## Cu2Ag3 (P4mm), Cu-site Pd (site 4 of 4), 1/16 substitution
r2SCAN results
unit cell dimension a: 2.890 Å
c: 18.03 Å
average bond length at the dopant site (8 nearest neighbors): 2.567 Å
change in average atomic volume: 0.661 %

## AlRu2Nb (Fm-3m), Ru-site Sb, 1/16 substitution
r2SCAN results
unit cell dimension a: 6.198 Å
average bond length at the dopant site (8 nearest neighbors): 2.782 Å
change in average atomic volume: 2.103 %

## CuCoTi2 (Fm-3m), Cu-site Zn, 1/8 substitution
r2SCAN results
unit cell dimension a: 6.012 Å
average bond length at the dopant site (8 nearest neighbors): 2.635 Å
change in average atomic volume: 0.488 %

## PtMoHf2Si2 (Pmc2_1)
r2SCAN results
unit cell dimension a: 3.772 Å
lattice parameter b: 7.746 Å
c: 6.713 Å

## InCuAgSc (F-43m)
r2SCAN results
unit cell dimension a: 6.566 Å
volumetric mass density: 7.771 g/cm³
nearest-neighbor distance averaged over all atoms: 2.843 Å
closest atom–atom distance: 2.843 Å

## stannite-type HgCu2SiTe4, Cu-site Pb, 1/10 substitution
r2SCAN results
unit cell dimension a: 6.266 Å
c: 11.86 Å
average bond length at the dopant site (4 nearest neighbors): 3.086 Å
change in average atomic volume: 3.940 %

## VPO5 (P4/nmm)
HSE06+D3 results
unit cell dimension a: 6.154 Å
c: 4.354 Å
volumetric mass density: 3.261 g/cm³
nearest-neighbor distance averaged over all atoms: 1.537 Å
mean spacing of neighbouring layers: 4.354 Å

## MoN (P3m1), Mo-site Sc, 1/18 substitution
r2SCAN results
unit cell dimension a: 2.870 Å
c: 2.836 Å
average bond length at the dopant site (6 nearest neighbors): 2.211 Å
change in average atomic volume: 0.374 %

## bromargyrite (AgBr), Br-site I, 1/16 substitution
r2SCAN results
unit cell dimension a: 5.807 Å
average bond length at the dopant site (6 nearest neighbors): 2.968 Å
change in average atomic volume: 1.166 %

## Ga2FeRu4Mg (P4/mmm), Ga-site Si (14-fold site), 1/8 substitution
PBEsol results
remark: not the ground state
unit cell dimension a: 4.199 Å
c: 6.014 Å
average bond length at the dopant site (14 nearest neighbors): 2.755 Å
change in average atomic volume: -0.678 %

## In3Pt2 (P-3m1)
r2SCAN results
unit cell dimension a: 4.567 Å
c: 5.587 Å
volumetric mass density: 12.09 g/cm³
nearest-neighbor distance averaged over all atoms: 2.738 Å
closest atom–atom distance: 2.726 Å
observed: a = 4.53, c = 5.51 Å (D5_13)

## Nb2ZrSi2C5 (P3m1), C-site B (next to 4 Nb), 1/20 substitution
r2SCAN results
unit cell dimension a: 3.293 Å
c: 13.97 Å
average bond length at the dopant site (4 nearest neighbors): 2.133 Å
change in average atomic volume: 0.503 %

## AuBaSb (P6_3/mmc), Ba-site Cs, 1/8 substitution
r2SCAN results
unit cell dimension a: 4.765 Å
c: 9.710 Å
average bond length at the dopant site (12 nearest neighbors): 3.725 Å
change in average atomic volume: 1.576 %

## BaCo2P4 (I4/mmm)
r2SCAN results
unit cell dimension a: 6.592 Å
c: 5.518 Å

## HgAt2 (P4_2/nmc), Hg-site Li, 1/8 substitution
r²SCAN+D3(BJ) results
unit cell dimension a: 4.476 Å
c: 12.79 Å
average bond length at the dopant site (4 nearest neighbors): 2.825 Å
change in average atomic volume: -2.380 %

## Ta2NiO6 (P4_2/mnm)
HSE06 results
unit cell dimension a: 4.730 Å
c: 9.100 Å
observed: a = 4.722, c = 9.15 Å (trirutile)

## cubic double perovskite ReZnBa2O6
r2SCAN results
unit cell dimension a: 8.102 Å
observed: a = 8.115 Å (295 K, powder X-ray diffraction)

## NbCrF6 (P4/mmm)
r2SCAN results
unit cell dimension a: 4.006 Å
c: 7.929 Å
volumetric mass density: 3.378 g/cm³
nearest-neighbor distance averaged over all atoms: 1.983 Å
average distance from Nb to its 6 nearest neighbors: 2.007 Å

## SrBa2B2O6 (R-3m), B-site Si, 1/8 substitution
r2SCAN results
unit cell dimension a: 5.541 Å
c: 18.94 Å
average bond length at the dopant site (3 nearest neighbors): 1.611 Å
change in average atomic volume: 1.623 %

## lacunar spinel GaV4Se8 (F-43m)
PBEsol results
unit cell dimension a: 10.05 Å
observed: a = 10.135 Å (diffraction)

## NbMoCo4 (P-6m2), Ir substituting for Co (site 2 of 3), 1 in 24
r2SCAN results
unit cell dimension a: 4.772 Å
c: 7.753 Å
average bond length at the dopant site (6 nearest neighbors): 2.467 Å
change in average atomic volume: 5.919 %

## AlVSc2O6 (R3), O-site N (site 2 of 2), with 4.17% nitrogen
HSE06 results
unit cell dimension a: 5.127 Å
c: 13.59 Å
average bond length at the dopant site (4 nearest neighbors): 2.044 Å
change in average atomic volume: -0.071 %

## Ti3HfC2N2 (P4/mmm)
r2SCAN results
unit cell dimension a: 4.389 Å
c: 4.346 Å

## V10Ge7 (P-31m), Ge-site Al (6-fold site), with 14.3% aluminum
r2SCAN results
unit cell dimension a: 7.342 Å
c: 5.029 Å
average bond length at the dopant site (6 nearest neighbors): 2.409 Å
change in average atomic volume: -0.125 %

## RbGdO2 (R-3m)
PBEsol results
unit cell dimension a: 3.518 Å
c: 19.36 Å
observed: a = 3.548, c = 19.58 Å (diffraction)

## La8As3PSe4 (R-3m), S substituting for Se (site 1 of 2), 1 in 8
r2SCAN results
unit cell dimension a: 8.651 Å
c: 21.30 Å
average bond length at the dopant site (6 nearest neighbors): 3.088 Å
change in average atomic volume: -0.584 %

## rhombohedral Al8Mn5, Mn-site Ag (next to 6 Al and 6 Mn), 1/10 substitution
r2SCAN results
unit cell dimension a: 12.99 Å
c: 7.891 Å
average bond length at the dopant site (12 nearest neighbors): 2.805 Å
change in average atomic volume: 3.106 %

## SnRh2Cr (P4/mmm), Rh-site Ru, 1/16 substitution
PBEsol results
unit cell dimension a: 4.109 Å
c: 3.541 Å
average bond length at the dopant site (12 nearest neighbors): 2.770 Å
change in average atomic volume: -0.112 %

## V2TiHfO8 (Imm2)
r2SCAN results
unit cell dimension a: 6.458 Å
lattice parameter b: 6.597 Å
c: 6.027 Å

## Sc7InN8 (P4/mmm), Y substituting for Sc (site 1 of 4), 7.14% Y
HSE06 results
unit cell dimension a: 3.207 Å
c: 18.18 Å
average bond length at the dopant site (6 nearest neighbors): 2.316 Å
change in average atomic volume: 1.896 %

## ordered In0.75Al0.25N (Pc), N-site O (site 4 of 4), 1/16 substitution
r2SCAN results
unit cell dimension a: 5.575 Å
lattice parameter b: 6.894 Å
c: 5.915 Å
average bond length at the dopant site (4 nearest neighbors): 2.188 Å
change in average atomic volume: 0.638 %

## Sc4AsTe4 (C2/m)
r2SCAN results
unit cell dimension a: 13.59 Å
lattice parameter b: 4.058 Å
c: 10.04 Å